AgCu in Cmmm, (001) surface, 9.6 Å film by r²SCAN (remark: doubtful: the k-mesh, or the interpolation on it, may be too coarse) => density of electronic states g(E) within roughly 0.2 eV on either side of the Fermi level 0.361 states/eV per atom
χ-Fe5C2, (001) surface plane, 4.9 Å slab by HSE06 => magnetic moment 1.84 μB per atom
Y2C in P-3m1 by MS-B86bl => density of electronic states g(E) within roughly 0.2 eV on either side of the Fermi level 0.887 states/eV per atom, mean Fermi speed 2.249 10⁵ m/s
MgPb3SnS5 in R3m, (11-20) surface plane, 4.0 Å slab by TASK => E_vac − E_CBM 1.95 eV
geikielite (MgTiO3), Au substituting for Mg (Au_Mg), 1 in every 8 substituted by TASK => total spin magnetic moment of the cell 1 μB, maximum local spin moment 0.526 μB
MgGeAs2 in I-42d, Co substituting for Ge (Co_Ge), 1 in every 10 substituted by PBEsol (remark: doubtful) => ΔE_sub 1.47 eV
CsRbPdS2 in Imm2, (100) surface, 11.0 Å film by rVV10 => E_vac − E_CBM 2.26 eV
WSb2S in C2/m, (010) surface, 6.4 Å film by PBEsol => work function φ 4.25 eV
Pt3Zn2 in P4/mmm, (110) surface plane, 7.9 Å slab by HSE06 => calculated Eg 0.00 eV
V2W5 in C2/m, (001) surface plane, 13.7 Å slab by MACE-MPA-0 (machine-learned potential) => γ_surf 3.82 J m⁻²
KTl2Br3 in Immm, (010) surface, 16.4 Å film by PET-OMat-S (machine-learned potential) => γ_surf 0.07 J m⁻²
Ba5V5O14 in P-3m1, Br substituting for O (Br_O) (2-fold site), 1 in every 14 substituted by r²SCAN (remark: doubtful: the run may have ended in a false, metastable or unconverged electronic or spin state) => density of electronic states g(E) within roughly 0.4 eV on either side of the Fermi level 0.264 states/eV per atom, near-EF spin polarization 94.84 %
Ga5Al2As6Sb in R3m, neutral Ga vacancy (site 5 of 5), 42-atom cell, from the pure elements by r2SCAN+D3(BJ) (remark: doubtful: it includes the strain energy of another functional's geometry) => defect formation energy 3.84 eV
WPt5 in R32, (10-10) surface, 8.3 Å film by PBEsol => γ_surf 2.46 J m⁻²
Ta5S8, W substituting for Ta (W_Ta) (site 1 of 3) in a sheet, 1 in every 10 substituted by vdW-DF-cx => work function φ 5.91 eV
MoSi2C3 in P63mc by PBEsol+DMFT => maximum long-time d-shell magnetic moment in the paramagnetic phase 0.135 μB, highest instantaneous on-site magnetic moment of the d electrons 1.745 μB
antiferrodistortive SrTiO3, Y substituting for Sr (Y_Sr), 1 in every 8 substituted by HSE06 (remark: doubtful) => total spin magnetic moment of the cell 0.500 μB, maximum local spin moment 0.054 μB
MgAgCl3 in R-3, (11-20) surface plane, 6.5 Å slab by HISS => E_vac − E_CBM 3.20 eV
Hf6GaBi2 in P-62m, neutral Bi-site vacancy (V_Bi), 27-atom simulation cell by PBEsol => density of electronic states g(E) within roughly 0.4 eV on either side of the Fermi level 0.623 states/eV per atom
TaVFe in Imma by r²SCAN => cell length a 4.847 Å, unit cell dimension b 5.034 Å, lattice constant c 6.703 Å, ρ 11.69 g/cm^3, mean distance to the closest neighbouring atom 2.547 Å, average distance from V to its 6 nearest neighbors 2.422 Å
SrZnGa in Imm2, neutral Ga-site vacancy (V_Ga), 24-atom supercell, referenced to the pure elements by PBEsol => defect formation energy 1.58 eV
Ca2LaTaN4 in Pmn21, neutral N-site vacancy (V_N) (site 2 of 3), 32-atom simulation cell by PBEsol => total spin magnetic moment of the cell 1 μB, maximum local spin moment 0.076 μB
A15 Nb3Ge by MS-PBEl => average volume per atom 16.9 A^3/atom; vs experimental value: volume 17.25 Å³/atom (diffraction)
MoRu4Co3 in Cmm2, neutral Ru-on-Co antisite (Ru_Co) (site 2 of 2), 32-atom supercell, referenced to the pure elements by PBEsol => defect formation energy -0.36 eV